Simulation summary

With r2SCAN, we obtain for barium aluminum germanide (BaAl2Ge2) (I4/mmm, tetragonal) a density of 4.70 g/cm³, an energy above competing phases of 11 meV/atom, a cohesive energy of 3.88 eV/atom and a states at Fermi level of 0.19 per eV per atom.
Calculations on BiTeF (R-3m, rhombohedral) with r2SCAN+D4 yield an energy of formation of -1.25 eV per atom.
Calculations on LiGdCuI5 (I-4) with r2SCAN yield a density of 4.93 g/cm³, an energy above competing phases of 66 meV/atom and a cohesive energy of 3.12 eV/atom.
With PBE, we obtain for Cr5CsTe2Se6 (C2/m, monoclinic) a largest atomic moment of 2.80 μB, a magnetisation of 0.00 T and a lead of parallel spins over the best other order of -6 meV per magnetic atom.
Calculations on thallium mercury sulfide (Tl2Hg3S4) (Ibam, orthorhombic) with r2SCAN+rVV10 yield a density of 8.16 g/cm³, an energy above competing phases of 30 meV/atom and a cohesive energy of 2.42 eV/atom.
Calculations on K2NaRhF6 (Cc) with r2SCAN yield a net moment of 0.00 μB per atom.
Calculations on Li11MoTc9O40 (Amm2) with r2SCAN yield a Bader charge of O of -0.91 e.
Experiment gives Li2MgGeO4 (orthorhombic Pmn2_1, Pmn21) a band gap of 5.47 eV (powder, 300 K, diffuse reflectance spectroscopy). With HSE06, we obtain for Li2MgGeO4 (P2/c) a calculated least direct gap of 6.36 eV.
With r2SCAN, we obtain for cesium thorium fluoride (Cs2ThF6) (Fm-3m, cubic) a density of 4.67 g/cm³, an energy above competing phases of 162 meV/atom and a cohesive energy of 5.10 eV/atom.
Calculations on Y2Pd2In (P4/mbm) with r2SCAN yield a density of 7.63 g/cm³, an energy above competing phases of -12 meV/atom, a cohesive energy of 4.69 eV/atom and a states at Fermi level of 0.51 per eV per atom.
With r2SCAN, we obtain for antiperovskite manganese copper nitride a shear modulus of 99 GPa and a Young's modulus of 237 GPa.
With r2SCAN+rVV10 with independent particles and G0W0's gap, at long wavelengths, we obtain for rubidium nickel selenide (Rb2Ni3Se4) (Fddd, orthorhombic) (gap: G0W0, wavelength: 589, thickness: 500) a long-wave refractive index by independent particles of 2.75 and a long-wave birefringence by independent particles of 0.114.